Benchmark for SnH6C2OSF2 (P-1)

Volume. Experiment gives 11.90 Å³/atom (100 K, diffraction). Calculations give 11.31 Å³/atom with vdW-DF3-opt1, 12.07 Å³/atom with HSE06+D3, 11.06 Å³/atom with CHGNet 0.3.0+D3(BJ) (machine-learned potential), 11.65 Å³/atom with r2SCAN+D3(BJ)-ATM, 11.37 Å³/atom with r2SCAN+rVV10, 11.56 Å³/atom with r2SCAN+D3(BJ), 10.27 Å³/atom with DFT (LDA), 12.14 Å³/atom with SevenNet-0+D3(BJ) (machine-learned potential) and 11.73 Å³/atom with rVV10.